{"formula": "Ga3AlO6", "sg": "Cm, monoclinic", "case": "strained +2.25% in shear between [100] and [010]", "lab value": "Al0.5Ga1.5O3 (alloy, monoclinic beta, C2/m): band gap 5.15 eV (film, XPS energy loss onset)", "xc": "HSE06@PBE", "calculated smallest direct gap [eV]": 4.517}